{"formula": "Fe5CoNi4", "sg": "Cmmm", "xc": "SevenNet-l3i5 (machine-learned potential)", "average volume per atom [Å^3/atom]": 11}
{"formula": "CaLaIrZn", "sg": "Amm2", "case": "-1.5% uniaxial strain along [001]", "xc": "HSE06 hybrid DFT", "average volume per atom [Å^3/atom]": 25}
{"formula": "WNi8", "sg": "I4/mmm", "case": "+1.2% uniaxial strain along [100]", "xc": "HSE06 hybrid DFT", "calculated bandgap [eV]": 0.0}
{"formula": "XeF2 (xenon(II) fluoride)", "sg": "I4/mmm", "case": "+1.5% uniaxial strain along [001], other dimensions held", "xc": "r2SCAN+D3(BJ)", "effective mass of electrons [m0]": 1.63}
{"formula": "ScCuAl4Ge2", "sg": "R-3m", "xc": "HISS", "density of states N(E) averaged over approximately E_F ± 0.2 eV [states/eV per atom]": 0.140}
{"formula": "palmierite-type strontium orthovanadate", "case": "-1% biaxial strain in the (10-10) plane", "xc": "N12", "calculated direct gap E_g,dir [eV]": 3.738, "measured": "unstrained Sr3V2O8 (R-3m): band gap = 3.45 eV (powder, 295 K, UV-visible diffuse reflectance)"}
{"formula": "Ag3AsSSe3", "sg": "Cm", "xc": "PET-OMat-S (machine-learned potential)", "arithmetic mean of the Voigt and Reuss shear moduli [GPa]": 10.77, "Young's modulus (Voigt–Reuss–Hill average) [GPa]": 28.80, "ν_H": 0.337, "longitudinal wave speed c_L in a polycrystal [km/s]": 2.858, "polycrystalline transverse sound velocity [km/s]": 1.416, "Θ_D (elastic) [K]": 160.2}
{"formula": "WMoO6", "case": "nanosheet, +0.8% biaxial strain in its plane", "xc": "HSE12s", "remark": "doubtful", "CBM depth below vacuum [eV]": 6.6}
{"formula": "Ti6RuTeSe", "sg": "P-6", "xc": "PET-OMat-S (machine-learned potential)", "lowest optical phonon frequency at Γ (imaginary shown as negative) [cm^-1]": 90.53}
{"formula": "Na2CrO4 (sodium chromate(VI))", "sg": "R-3", "case": "+1% biaxial strain in the (0001) plane, other dimensions held", "xc": "rVV10", "calculated direct gap E_g,dir [eV]": 2.916}
{"formula": "Mn3AuN", "sg": "P-4m2", "xc": "MACE-MPA-0 (machine-learned potential)", "bulk elastic modulus [GPa]": 126}
{"formula": "InYAl2N4", "sg": "P3m1", "case": "+3% biaxial strain in the (0001) plane", "xc": "HSE06 hybrid DFT", "calculated direct gap E_g,dir [eV]": 2.398}
{"formula": "CsGdTe2", "sg": "P6_3/mmc", "xc": "MACE-MPA-0 (machine-learned potential)", "lowest optical phonon frequency at Γ (imaginary shown as negative) [cm^-1]": 24.28}
{"formula": "AlSeCl", "sg": "Pmmn", "case": "at 2 GPa", "xc": "r2SCAN+D3(BJ)", "average volume per atom [Å^3/atom]": 20}
{"formula": "Ti2InSi", "sg": "P4/mmm", "xc": "r2SCAN meta-GGA", "average volume per atom [Å^3/atom]": 17}
{"formula": "Zr2FeNi9", "sg": "P4/mmm", "xc": "DFT (PBEsol)", "average volume per atom [Å^3/atom]": 12}
{"formula": "MgZn6S6Se", "sg": "R3m", "xc": "EV93", "effective mass of electrons [m0]": 0.22}
{"formula": "LiSbS", "sg": "P21/m", "xc": "DFT-LDA", "ΔH_f [eV atom⁻¹]": -0.8}
{"formula": "W4Se5Te3", "sg": "P3m1", "xc": "DFT-LDA", "average volume per atom [Å^3/atom]": 21}
{"formula": "ScOI (scandium oxyiodide)", "sg": "C2/m", "case": "-2% biaxial strain in the (100) plane", "xc": "HSE06+D3", "average volume per atom [Å^3/atom]": 22}
{"formula": "FeGe2 (iron digermanide)", "sg": "P4/mmm", "case": "spins alternating (100) planes", "xc": "MS0", "density of states N(E) averaged over approximately E_F ± 0.4 eV [states/eV per atom]": 0.356, "highest spin moment of any atom [Bohr magnetons]": 1.057, "relative energy vs. the run started from ferromagnetic order [meV per Fe atom]": 11.74, "measured": "FeGe2 (I4/mcm): ordered moment = 1 μB (for Fe, 4.2 K, approximate)"}
{"formula": "powellite (calcium molybdenum oxide)", "case": "+2% biaxial strain in the (001) plane", "xc": "SevenNet-0 (machine-learned potential)", "average volume per atom [Å^3/atom]": 14, "measured": "unstrained CaMoO4 (I41/a): volume = 12.99 Å³/atom (298 K, diffraction)"}
{"formula": "Ag2CuSn2", "sg": "I4mm", "xc": "DFT (PBEsol)", "density of states N(E) averaged over approximately E_F ± 0.2 eV [states/eV per atom]": 0.329}
{"formula": "Y2CoPdC", "sg": "P4/mmm", "xc": "HSE12s", "calculated bandgap [eV]": 0.0}
{"formula": "NiCo3Ge3Si", "sg": "R3", "case": "-2.4% biaxial strain in the (10-10) plane, other dimensions held", "xc": "HSE12s", "calculated bandgap [eV]": 0.0}
{"formula": "Rb2AuRhF6", "sg": "Fm-3m", "xc": "TASK", "remark": "doubtful", "reciprocal of the direction-averaged inverse hole effective mass [m0]": 4.286}
{"formula": "MnNi7", "sg": "Im-3m", "xc": "r2SCAN meta-GGA", "average volume per atom [Å^3/atom]": 11}
{"formula": "Pb3RuFe2O9", "sg": "P4/mmm", "xc": "LDA+U", "total magnetic moment per atom [μB per atom]": 0.6}
{"formula": "AgPb2As3", "sg": "Cc", "case": "on the lattice of AgGe2As3", "xc": "r2SCAN meta-GGA", "mean distance to the closest neighbouring atom [angstrom]": 2.648, "avg. NN distance at the Pb site (4 neighbors) [angstrom]": 2.964}
{"formula": "CaGa", "sg": "Pnma", "xc": "MACE-MPA-0 (machine-learned potential)", "ΔH_f [eV atom⁻¹]": -0.5}
{"formula": "LuHBrI", "sg": "P3m1", "xc": "rev-vdW-DF2", "ΔH_f [eV atom⁻¹]": -1.5}
{"formula": "Zr3Ir2Cu", "sg": "Cmmm", "case": "-4.5% uniaxial strain along [001], other dimensions held", "xc": "DFT (PBEsol)", "density of states N(E) averaged over approximately E_F ± 0.2 eV [states/eV per atom]": 0.680, "applied uniaxial stress (σ > 0 for tension) [GPa]": -10.52}